Formula  Space group  System  Functional  Result  experiment
Ti2Ge  Fmmm  -  DFT (PBEsol)  density of states within about 0.4 eV of the Fermi level 0.903 states/eV per atom; highest zone-centre vibration of the computed cell 354.6 cm⁻¹  -
Rh4AlGaSi4  C2/m  -  BLYP  density of states within about 0.4 eV of the Fermi level 0.244 states/eV per atom  -
Zr2PSe2  C2/m  -  r2SCAN meta-GGA  density of states within about 0.4 eV of the Fermi level 0.305 states/eV per atom  -
Sc6P3TeSe2  C2/m  -  TM  density of states within about 0.4 eV of the Fermi level 0.394 states/eV per atom  -
V4FeW3  Im-3m  -  PBEsol+SOC  density of states within about 0.4 eV of the Fermi level 0.675 states/eV per atom  -
Ba3Ti2Te6  I4/mmm  -  PBEsol+SOC  density of states within about 0.4 eV of the Fermi level 0.744 states/eV per atom; largest spin moment on one atom 0.592 μB; largest orbital moment on one atom, in size 0.027 μB  -
B7N5Sb2  I-4m2  -  revTPSS  density of states within about 0.4 eV of the Fermi level 0.170 states/eV per atom  -
HfNiGe  Pnma  on the lattice of TiNiGe  vdW-DF3-opt2  density of states within about 0.4 eV of the Fermi level 0.355 states/eV per atom  -
NiCoS2  P-4m2  -  mBEEF  density of states within about 0.4 eV of the Fermi level 0.658 states/eV per atom; spin polarisation near the Fermi level 7.79 %; largest spin moment on one atom 1.958 μB  -
Ta2Sn2S7Se  P3m1  under uniaxial strain of +1.5% in the [11-20] direction, other dimensions fixed  r2SCAN+D3(BJ)  density of states within about 0.4 eV of the Fermi level 0.314 states/eV per atom; energy relative to the unstrained cell 2.272 meV/atom; uniaxial stress, positive in tension 2.180 GPa  -
CrB-type SrSi  Cmcm  -  DFT-LDA  density of states within about 0.4 eV of the Fermi level 0.425 states/eV per atom  -
AlB2-type CrB2  P6/mmm  -  TM  density of states within about 0.4 eV of the Fermi level 0.572 states/eV per atom; spin polarisation near the Fermi level 43.76 %; largest spin moment on one atom 1.557 μB  ordered moment = 0.5 μB (hexagonal C32 (AlB2-type), single crystal, for Cr, neutron scattering)
V6Mo3Mn2Cr  Cmmm  -  vdW-DF-C09  density of states within about 0.4 eV of the Fermi level 0.694 states/eV per atom  -
Cu2GeSeTe2  Cm  -  DFT (PBEsol)  density of states within about 0.4 eV of the Fermi level 0.281 states/eV per atom  -
Cu4Ni2Sn3Sb3  R32  -  DFT (PBEsol)  density of states within about 0.4 eV of the Fermi level 0.401 states/eV per atom  -
LuTi2Al3Ga  Fmm2  -  DFT-LDA  density of states within about 0.4 eV of the Fermi level 0.903 states/eV per atom  -
TaNbW2Mo8  P-1  -  r2SCAN+SOC  density of states within about 0.4 eV of the Fermi level 0.471 states/eV per atom  -
Y10PN  P2/m  (001) in-plane biaxial strain of +2%  r2SCAN meta-GGA  density of states within about 0.4 eV of the Fermi level 1.250 states/eV per atom; energy relative to the unstrained cell 8.733 meV/atom; mean in-plane stress, positive in tension 2.199 GPa  -
Zr3TiV2C6  P3m1  using the Ta3TiV2C6 cell parameters  r2SCAN+SOC  density of states within about 0.4 eV of the Fermi level 0.300 states/eV per atom  -
MnVCo6In4  C2/m  -  optB86b-vdW  density of states within about 0.4 eV of the Fermi level 0.762 states/eV per atom; spin polarisation near the Fermi level 2.90 %; largest spin moment on one atom 2.998 μB  -
Zr2Br5Cl  Amm2  -  rVV10  density of states within about 0.4 eV of the Fermi level 0.611 states/eV per atom; shear modulus (Hill average) 9.07 GPa; Young's modulus (Hill average) 22.45 GPa; Poisson's ratio (Hill average) 0.238  -
TaNb3Rh4In2  Amm2  -  optPBE-vdW  density of states within about 0.4 eV of the Fermi level 0.821 states/eV per atom; energy of mixing from Ta2Rh2In and Nb2Rh2In in the I4/mmm structure 0.818 meV/atom  -
Nb2Sn  Fmmm  -  TM  density of states within about 0.4 eV of the Fermi level 0.545 states/eV per atom  -
CaCd2GaAl  C2  -  r2SCAN meta-GGA  density of states within about 0.4 eV of the Fermi level 0.317 states/eV per atom; highest zone-centre vibration of the computed cell 261.1 cm⁻¹  -